## monoclinic Zr<sub>4</sub>Ti<sub>2</sub>NbMoSi<sub>8</sub> (space group Cm), ε_[010] = -0.8%, uniaxial
PET-OMat-S (machine-learned potential) results
volume per atom: 16.3 Å³ per atom

## pre-perovskite PbTiO3 (space group I4/m), -1% uniaxial strain along [001]
PET-MAD-S 1.6 (machine-learned potential) results
volume per atom: 14.6 Å³ per atom
measured: unstrained PbTiO3 (I4/m): volume 14.65 Å³/atom (293 K, diffraction)

## rhombohedral Zn<sub>4</sub>Sn<sub>2</sub>SiGeO<sub>12</sub> (space group R3), under 2.5 GPa
SevenNet-0 (machine-learned potential) results
volume per atom: 10.4 Å³ per atom

## trigonal TiPbCSn (space group P3m1)
PBE results
volume per atom: 21.8 Å³ per atom

## CdHgS2 (space group P3m1), +1.5% biaxial strain in the (0001) plane
PBE results
volume per atom: 26.9 Å³ per atom

## hexagonal Co<sub>2</sub>Ge (space group P6<sub>3</sub>/mmc)
PBE results
volume per atom: 11.6 Å³ per atom

## α-Si<sub>3</sub>N<sub>4</sub>, (0001)-plane biaxial strain: +1.6%
LDA results
volume per atom: 10.6 Å³ per atom
measured: unstrained Si3N4 (P31c): volume 10.49 Å³/atom (diffraction)

## rutile SnO<sub>2</sub>, (110)-plane biaxial strain: +0.75%
PBEsol results
volume per atom: 12.4 Å³ per atom
measured: unstrained SnO2 (P42/mnm): volume 11.91 Å³/atom (diffraction)

## monoclinic Pb<sub>2</sub>WO<sub>5</sub> (space group C2/m)
PBEsol results
volume per atom: 17.4 Å³ per atom

## orthorhombic W<sub>2</sub>IrPt (space group Pmm2), ε_[010] = +1%, uniaxial
MACE-MPA-0 (machine-learned potential) results
volume per atom: 15.3 Å³ per atom

## tetragonal TaMoC<sub>2</sub> (space group P4/mmm)
PBEsol results
volume per atom: 10.6 Å³ per atom

## orthorhombic B<sub>4</sub>N<sub>3</sub>P (space group Pmm2)
GFN1-xTB (tight binding) results
volume per atom: 7.3 Å³ per atom

## rock-salt KCl (space group Fm-3m)
PBEsol results
volume per atom: 30.7 Å³ per atom
measured: volume 31.15 Å³/atom (diffraction)

## rhombohedral GeSb<sub>2</sub>Se<sub>2</sub>Te<sub>2</sub> (space group R3m)
PW91 results
volume per atom: 28.9 Å³ per atom

## In5BN6 (space group Cm)
GFN1-xTB (tight binding) results
volume per atom: 15.3 Å³ per atom

## Sm8CoGa3 (space group P63mc)
PBE results
volume per atom: 26.8 Å³ per atom

## InGa2As3 (space group Cmc21)
SevenNet-l3i5 (machine-learned potential) results
volume per atom: 25.7 Å³ per atom

## low-cristobalite AlPO<sub>4</sub> (space group C222<sub>1</sub>)
MACE-MPA-0 (machine-learned potential) results
volume per atom: 16.0 Å³ per atom
measured: AlPO4 (P3121): volume 12.89 Å³/atom (diffraction)

## hexagonal Lu<sub>2</sub>GaYO<sub>6</sub> (space group P-6m2)
MACE-MPA-0+D3(BJ) (machine-learned potential) results
volume per atom: 13.4 Å³ per atom

## tetragonal Ta<sub>3</sub>NbC<sub>4</sub> (space group I4/mmm), ε_[100] = -0.75%, uniaxial
PET-MAD-S 1.6 (machine-learned potential) results
volume per atom: 11.1 Å³ per atom

## tetragonal Cd<sub>2</sub>Mn<sub>2</sub>PAs (space group P4mm)
PBEsol results
volume per atom: 16.6 Å³ per atom

## orthorhombic GaAlNP (space group Pmc2<sub>1</sub>)
SevenNet-l3i5 (machine-learned potential) results
volume per atom: 15.2 Å³ per atom

## Li3CuO3 (space group P42/mnm), +3% biaxial strain in the (001) plane
PBE results
volume per atom: 10.3 Å³ per atom

## hexagonal InS (space group P-6m2)
r2SCAN+rVV10 results
volume per atom: 26.3 Å³ per atom
measured: InS (Pnnm): volume 23.29 Å³/atom (diffraction)